With PBEsol, we obtain for Pb2CaMoO6 (Fm-3m) (remark: without LO-TO splitting) a highest Γ-point phonon frequency of 839 cm-1. Calculations on PtAu (P-6m2) (+1.5% isotropic strain within the (0001) plane) with PET-OMAD-S (machine-learned potential) (remark: without LO-TO splitting) yield a highest Γ-point phonon frequency of 173 cm-1. Calculations on GeScSb3S7 (P3m1) with rVV10 (remark: without LO-TO splitting) yield a highest Γ-point phonon frequency of 308 cm-1. Calculations on HgSiNAs (P3m1) with PBE (remark: without LO-TO splitting) yield a highest Γ-point phonon frequency of 877 cm-1. Calculations on ZrGeO4 (Pmn2_1) with CHGNet 0.3.0 (machine-learned potential) (remark: without LO-TO splitting) yield a highest Γ-point phonon frequency of 751 cm-1. Experiment gives ZrGeO4 (I41/a) a highest zone-centre phonon of 802 cm⁻¹ (powder, Raman spectroscopy). Calculations on CuPt-ordered In0.5Ga0.5As with r2SCAN (remark: without LO-TO splitting) yield a highest Γ-point phonon frequency of 248 cm-1. Calculations on Li2PbNAs (P4/mmm) (+1% isotropic strain within the (001) plane) with PBE (remark: without LO-TO splitting) yield a highest Γ-point phonon frequency of 483 cm-1. With PBE+D3(BJ), we obtain for ReSSe (P-6m2) (remark: without LO-TO splitting) a highest Γ-point phonon frequency of 343 cm-1. Calculations on rock-salt LaTe (Fm-3m) with PBE (remark: without LO-TO splitting) yield a highest Γ-point phonon frequency of 146 cm-1. With MACE-MPA-0 (machine-learned potential), we obtain for CrNbN2 (P4/mmm) (remark: without LO-TO splitting) a highest Γ-point phonon frequency of 445 cm-1. Calculations on InGa2P2Sb (P3m1) with PET-MAD-S 1.6 (machine-learned potential) (remark: without LO-TO splitting) yield a highest Γ-point phonon frequency of 348 cm-1. With MACE-MPA-0 (machine-learned potential), we obtain for ilmenite-type MgSnO3 (R-3) (remark: without LO-TO splitting) a highest Γ-point phonon frequency of 608 cm-1. With MEAM (force field), we obtain for Ti3Ni3Al2 (Pm) (remark: without LO-TO splitting) a highest Γ-point phonon frequency of 494 cm-1. Calculations on ordered Ga0.4Al0.6P (I-4m2) (at a pressure of 6 GPa) with PBE (remark: without LO-TO splitting) yield a highest Γ-point phonon frequency of 489 cm-1. With PET-OMat-S (machine-learned potential), we obtain for half-Heusler TiCoAs (F-43m) (at a pressure of 10 GPa) (remark: without LO-TO splitting) a highest Γ-point phonon frequency of 303 cm-1. Calculations on TiNbMo2 (P2/m) with PBEsol (remark: without LO-TO splitting) yield a highest Γ-point phonon frequency of 277 cm-1.